Computed values

Q: What does r2SCAN+rVV10 give for ZrMg3Ca6Li2S12 in #12?
A: The formation energy is -2.08 eV/atom.

Q: What does DFT-r2SCAN give for the (111) surface plane of Be2Fe in #227 (remark: on the Fe side of (111), nearest to Fe)?
A: The barrier to splitting gaseous N2 in r2SCAN is 0.08 eV.

Q: What does DFT-r2SCAN give for the (10-11) surface plane of InSiAsO6 in #149 (remark: may be polar)?
A: The surface energy is 1.31 J/m2.

Q: What does r2SCAN+rVV10 give for yttrium(III) selenide in #164?
A: The volume is 28.6 Å³/atom.

Q: What does r2SCANh give for Mo8In15AgO48 in #8?
A: The net magnetic moment is 0.00 μB/atom.

Q: What does DFT-r2SCAN give for the (110) surface plane of SrK2Br4 in #55?
A: The ionization energy is 5.87 eV.

Q: What does r2SCAN+U+rVV10 give for the (20-1) surface plane of Cr4Fe2O15 in #5?
A: The ionization energy is 7.72 eV.

Q: What does DFT-HSE06 give for V5MnNa18Cl36 in #2?
A: The formation energy is -1.80 eV/atom.

Q: What does r2SCAN+U give for Li2FeO3 in C2/m?
A: The density is 3.84 g/cm³ and the energy above competing phases is 8 meV/atom.

Q: What does r2SCAN+rVV10 give for Cs6Li6Sc47In37Te96 in P-3m1?
A: The density is 5.51 g/cm³ and the states at Fermi level is 0.02 per eV per atom.

Task: estimate the DFT-r2SCAN result for NbRbTeO6 in #46.
Answer: energy above competing phases -97 meV/atom

Q: What does DFT-r2SCAN give for LiSr2Zn2GaN4 in C2/m?
A: The shear modulus is 84 GPa and the Young's modulus is 202 GPa.

Q: What does DFT-HSE06 give for Nb3Ba5O13 in #176?
A: The calculated band gap is 3.49 eV.

Task: estimate the DFT-r2SCAN result for the (110) surface plane of Pb2AgLa in #123.
Answer: work function 3.53 eV

Q: What does DFT-HSE06 give for BiMnO5 in C2/c?
A: The calculated least direct gap is 1.63 eV and the calculated band gap with spin-orbit coupling is 1.49 eV.

Q: What does r2SCAN with spin-orbit coupling give for gallium arsenide?
A: The band gap with spin-orbit coupling in r2SCAN is 0.86 eV.
Experiment gives it a band gap of 1.42 eV (zincblende, 298 K).

Q: What does r2SCAN+rVV10 give for ZnCdAsI in #33?
A: The net magnetic moment is 0.00 μB/atom.

Q: What does r2SCAN+rVV10 give for TaSc4N5 in #71?
A: The shear modulus is 188 GPa and the Young's modulus is 449 GPa.

Task: estimate the DFT-HSE06 result for AgNdTe2 in #113 (remark: 4f levels left out).
Answer: calculated band gap 1.49 eV

Q: What does r2SCAN+rVV10 give for Al3O4 in #11?
A: The volume is 10.1 Å³/atom.

Q: What does r2SCAN+U, at the ground state's structure give for YKCs2H4F2 in #139?
A: The estimated depth of Ce³⁺'s 5d level below the conduction band is 0.82 eV.

Q: What does DFT-r2SCAN give for PbIn2Ti3 in #51?
A: The shear modulus is 47 GPa and the Young's modulus is 120 GPa.

Task: estimate the DFT-r2SCAN result for Ru3Sc5 in #123.
Answer: net magnetic moment 0.00 μB/atom

Task: estimate the DFT-r2SCAN result for cobalt sulfarsenide in #198.
Answer: formation energy -0.47 eV/atom

Q: What does DFT-HSE06 give for Hf2ThO6 in #14 (remark: without LO-TO splitting)?
A: The highest zone-center phonon frequency is 759 cm-1.

Task: estimate the r2SCAN+rVV10 result for Zr4TlTe5 in #156.
Answer: bulk modulus 68 GPa

Task: estimate the DFT-r2SCAN result for CrB-type tantalum monoboride.
Answer: net magnetic moment 0.00 μB/atom

Q: What does DFT-r2SCAN give for copper(I) hexafluoroantimonate in #148?
A: The density is 4.18 g/cm³, the energy above competing phases is 58 meV/atom and the cohesive energy is 3.64 eV/atom.

Q: What does DFT-HSE06 give for ordered ZnTe0.2S0.8 in #82?
A: The calculated band gap is 2.96 eV.

Task: estimate the DFT-r2SCAN result for VZnBiCaO6 in #11.
Answer: bulk modulus 81 GPa

Q: What does DFT-r2SCAN give for ZnMo2O7 in P21/c?
A: The formation energy is -2.00 eV/atom.

Q: What does an optimally tuned hybrid with spin-orbit coupling give for OsSbS in #43?
A: The calculated band gap is 1.09 eV.
Experiment gives OsSbS (P21/c) a band gap of 1.2 eV (powder, 300 K, handbook value).